{"formula": "Au₃NbSe₂S₂", "sg": "Cmm2", "xc": "PBE", "atomic volume [A^3/atom]": 27.6}
{"formula": "SrPtAs", "sg": "P6₃/mmc", "xc": "PBE", "atomic volume [A^3/atom]": 24.2}
{"formula": "HfPt₂Se₅Te", "sg": "Cm", "xc": "PBE+D3(BJ)", "atomic volume [A^3/atom]": 22.7}
{"formula": "fcc Al", "xc": "PBE", "atomic volume [A^3/atom]": 16.5, "measured": "volume 16.60 Å³/atom (diffraction)"}
{"formula": "rock-salt AgBr", "sg": "Fm3̄m", "xc": "PBE", "atomic volume [A^3/atom]": 24.9, "measured": "volume 24.04 Å³/atom (diffraction)"}
{"formula": "Y₂O₃", "sg": "R3̄c", "xc": "r2SCAN+rVV10", "atomic volume [A^3/atom]": 14.4, "measured": "Y2O3 (Ia-3): volume 14.89 Å³/atom (diffraction)"}
{"formula": "TaNb2N3", "sg": "P-6m2", "xc": "PBEsol", "atomic volume [A^3/atom]": 10.6}
{"formula": "ZrTiSi4", "sg": "Amm2", "xc": "MACE-MPA-0 (machine-learned potential)", "atomic volume [A^3/atom]": 15.5}
{"formula": "NbB", "sg": "I4/mmm", "xc": "PET-OMat-S (machine-learned potential)", "atomic volume [A^3/atom]": 12.4, "measured": "NbB (Cmcm): volume 11.39 Å³/atom (diffraction)"}
{"formula": "Sc₄AlInN₆", "sg": "C2", "xc": "PET-OMat-S (machine-learned potential)", "atomic volume [A^3/atom]": 11.3}
{"formula": "rock-salt LuS", "sg": "Fm3̄m", "xc": "SevenNet-l3i5 (machine-learned potential)", "atomic volume [A^3/atom]": 19.5, "measured": "volume 18.85 Å³/atom (diffraction)"}
{"formula": "Mg₄AlIn₃", "sg": "R3̄m", "xc": "LDA", "atomic volume [A^3/atom]": 21.3}
{"formula": "Nb₂Se₃", "sg": "P2₁/m", "xc": "PBE", "atomic volume [A^3/atom]": 20.6, "measured": "volume 20.02 Å³/atom (diffraction)"}
{"formula": "chalcopyrite AgGaSe₂", "xc": "PET-MAD-S 1.6 (machine-learned potential)", "atomic volume [A^3/atom]": 24.9, "measured": "volume 24.26 Å³/atom (diffraction)"}
{"formula": "In3GaAl2As2Sb4", "sg": "C2", "xc": "MACE-MPA-0 (machine-learned potential)", "atomic volume [A^3/atom]": 24.5}
{"formula": "CaZn₄Pd", "sg": "Cmmm", "xc": "PBE", "atomic volume [A^3/atom]": 17.8}
{"formula": "Lu₃ScOs₈", "sg": "P3m1", "xc": "PBEsol", "atomic volume [A^3/atom]": 16.8}
{"formula": "B₃P₂As", "sg": "I4̄m2", "xc": "PBEsol", "atomic volume [A^3/atom]": 12.2}
{"formula": "NiSi", "sg": "Pmmn", "xc": "LDA", "atomic volume [A^3/atom]": 11.0, "measured": "NiSi (Pnma): volume 12.15 Å³/atom (diffraction)"}
{"formula": "fcc Ir", "sg": "Fm3̄m", "xc": "PBE", "atomic volume [A^3/atom]": 14.5, "measured": "volume 14.15 Å³/atom (diffraction)"}
{"formula": "Ga2AlInO6", "sg": "R3", "xc": "PBE", "atomic volume [A^3/atom]": 10.5}
{"formula": "r-BN", "sg": "R3m", "xc": "rev-vdW-DF2", "atomic volume [A^3/atom]": 8.8, "measured": "BN (F-43m): volume 5.91 Å³/atom (diffraction)"}
{"formula": "Sr3ZrTiRuO9", "sg": "P3m1", "xc": "PBEsol", "atomic volume [A^3/atom]": 12.5}
{"formula": "HfN", "sg": "Immm", "xc": "PBE", "atomic volume [A^3/atom]": 11.7, "measured": "HfN (Fm-3m): volume 11.53 Å³/atom (diffraction)"}
{"formula": "TiMo6", "sg": "C2/m", "xc": "PET-OMat-S (machine-learned potential)", "atomic volume [A^3/atom]": 15.8}
{"formula": "MgCdSn₂O₆", "sg": "R3", "xc": "RPBE", "atomic volume [A^3/atom]": 12.9}
{"formula": "Ti₃CrN₄", "sg": "C2/m", "xc": "SevenNet-0 (machine-learned potential)", "atomic volume [A^3/atom]": 9.4}
{"formula": "Sn₅Si₃", "sg": "P4̄3m", "xc": "GFN1-xTB (tight binding)", "atomic volume [A^3/atom]": 28.9}
{"formula": "pyrite-type PdSe₂", "xc": "MACE-MPA-0 (machine-learned potential)", "atomic volume [A^3/atom]": 20.4, "measured": "PdSe2 (Pbca): volume 21.20 Å³/atom (diffraction)"}
{"formula": "MgCd4ZnSe3S3", "sg": "Pm", "xc": "LDA", "atomic volume [A^3/atom]": 24.3}
{"formula": "HfZrO₄", "sg": "P2₁", "xc": "MACE-MPA-0 (machine-learned potential)", "atomic volume [A^3/atom]": 12.0}
{"formula": "MgO", "sg": "F4̄3m", "xc": "LDA", "atomic volume [A^3/atom]": 11.6, "measured": "MgO (Fm-3m): volume 9.34 Å³/atom (300 K, diffraction)"}